We ran PBEsol on InCa2 [Cmcm] and found that its energy per atom referenced to the P-62m structure is 67.83 meV/atom.
When NbGaO4 [C2/m] (+1.5% strain applied along the [100] axis) is calculated with HSE06+BSE, the binding energy Eb of the lowest-energy direct exciton is 1.009 eV, the lowest bright exciton energy is 4.780 eV and the index of refraction n at a wavelength of 589 nm accounting for electron-hole attraction is 2.151.
We ran r2SCAN on CuNCO [Cm] and found that its electron band mass is 1.33 m_0.
We ran rVV10 on C5H4N2O3Te2 [P-1] and found that its theoretical smallest direct gap is 1.684 eV.
When TiPt2Se6 [C2/m] (on the lattice of ZrPt2Se6) is calculated with rev-vdW-DF2 (remark: doubtful: the gap is so narrow that the bands may be crossed or inverted), the theoretical energy gap is 0.06 eV.
When TiCrV2 [P4/mmm] is calculated with PBEsol, the DOS within ~0.2 eV of EF is 1.641 states/eV per atom, the Fermi-surface average of vF is 3.493 10⁵ m/s, the shear modulus (VRH average) is 37.01 GPa, the E_VRH is 104.1 GPa, the C11 is 245.9 GPa and the C12 is 174.5 GPa.
When GdYO4 [Cm] (on the lattice of LuYO4) is calculated with PBEsol, the average nearest-neighbour interatomic distance is 1.970 angstrom and the mean bond length between the Gd site and its 7 nearest neighbours is 2.306 angstrom.
We ran rev-vdW-DF2 on ordered Sn0.5Ge0.5S0.5Se1.5 [P21/m] (+3% (100) biaxial strain) (remark: doubtful: it relaxed to a cell whose proportions differ from the given one's by over 8%) and found that its strain energy is 14.33 meV/atom and its average in-plane stress (σxx + σyy)/2 (tensile > 0) is 2.846 GPa.
When Al4NPAs2 [P-4m2] is calculated with HSE06, the theoretical energy gap is 1.44 eV.
When AgIrHf [Cmcm] is calculated with PBEsol (remark: without LO-TO splitting), the highest optical phonon frequency at Γ is 243 1/cm.
We ran PBEsol on BaSi7P10 [P1] and found that its harmonic mean of the directional hole effective masses is 0.841 m_0.
We ran PBEsol on Pt7Co [Fm-3m] and found that its average volume per atom is 14.6 Å³ per atom.
When AuScHg [P-62m] is calculated with LAK, the DOS within ~0.4 eV of EF is 0.633 states/eV per atom.
We ran PBEsol on Ni2Fe2Mn3 [Imm2] (remark: doubtful) and found that its average volume per atom is 10.6 Å³ per atom.
We ran LDA on GaIn2BP4 [P1] (remark: doubtful: it includes the strain energy of another functional's geometry) and found that its ΔE relative to the Pmm2 configuration is -11.91 meV/atom.
We ran HSE06 on Al3P2As [C2/c] (remark: doubtful: it includes the strain energy of another functional's geometry) and found that its ΔE relative to the Immm configuration is 1.633 meV/atom.
When LiOsBi2O6 [R3] is calculated with SevenNet-0 (machine-learned potential), the B0 is 53 GPa.
We ran PBEsol on NiCoB [Aem2] (under biaxial strain of +1.5% in the (100) plane, other dimensions fixed) (remark: doubtful) and found that its magnetization M is 0.22 Bohr magnetons per atom.
When PtSnS2Se2 [Pm] is calculated with GW (G0W0 from r2SCAN), the theoretical smallest direct gap is 1.236 eV.
When C13H11Br2N2Sb [Cm] (pressure: 2 GPa) is calculated with PBEsol (remark: doubtful: two programs disagree under PBEsol), the average volume per atom is 10.9 Å³ per atom. When C13H11Br2N2Sb (Cm) at ambient pressure is measured, the volume is 12.23 Å³/atom (120 K, diffraction).
When InAl2Sb3 [Imm2] (+0.75% shear strain between [010] and [100]) is calculated with r2SCAN, the harmonic mean of the directional hole effective masses is 0.171 m_0, the strain energy is 0.109 meV/atom and the stress in shear is 0.149 GPa.
When AlIr6Zr [P4/mmm] (uniaxially strained by +2% along [001], zero transverse strain) is calculated with r2SCAN+SOC, the DOS within ~0.2 eV of EF is 0.807 states/eV per atom, the strain energy is 7.184 meV/atom and the tension-positive uniaxial stress is 7.539 GPa.
When TaGeBi [P4/nmm] is calculated with PET-OMat-S (machine-learned potential), the C44 is 78.20 GPa, the Poisson's ratio (Voigt–Reuss–Hill average) is 0.263, the vL (polycrystal) is 3.988 km s⁻¹, the polycrystalline shear wave velocity is 2.261 km s⁻¹ and the Debye temperature from elastic wave velocities is 272.2 K.
We ran MACE-MPA-0 (machine-learned potential) on Mg4NiGdGe2 [R-3m] (remark: without LO-TO splitting) and found that its highest optical phonon frequency at Γ is 239 1/cm.
When W2Ta [P63/mmc] is calculated with r2SCAN+SOC, the average volume per atom is 17.3 Å³ per atom.
When Cs2NaTbCl6 [Fm-3m] is calculated with PBEsol+U+D3(BJ), the Poisson's ratio (Voigt–Reuss–Hill average) is 0.269, the vL (polycrystal) is 3.359 km s⁻¹, the polycrystalline shear wave velocity is 1.889 km s⁻¹ and the Debye temperature from elastic wave velocities is 203.6 K.
We ran PBEsol+SOC on AlFeOsTi [F-43m] (+1.2% (001) biaxial strain) and found that its DOS within ~0.2 eV of EF is 0.841 states/eV per atom, its largest on-site spin moment is 0.836 μB and its maximum magnitude of the site-projected orbital moment is 0.075 μB.
We ran HSE12s on MnFe2CoNi [Fmm2] (+2% uniaxial strain along [010], other dimensions held) and found that its DOS within ~0.2 eV of EF is 0.285 states/eV per atom, its near-EF spin polarization is -24.46 % and its largest on-site spin moment is 3.758 μB.
When CuMg3Ba4 [P4/mmm] is calculated with PBEsol, the E_form is 0.00 eV per atom.
When ordered Sn0.625Ge0.375O [P4mm] (ordered, space group P4mm, 33% unlike pairs) is calculated with r2SCAN+rVV10, the energy relative to the P4mm ordering with 50% unlike pairs is 4.533 meV/atom.
When Si2CP4 [Aea2] (+1.8% [010]/[100] shear strain) is calculated with r2SCAN, the strain energy is 0.131 meV/atom and the stress in shear is 0.112 GPa.
We ran PBEsol on Pd2Hf5 [I4/mmm] and found that its E_form is -0.32 eV per atom.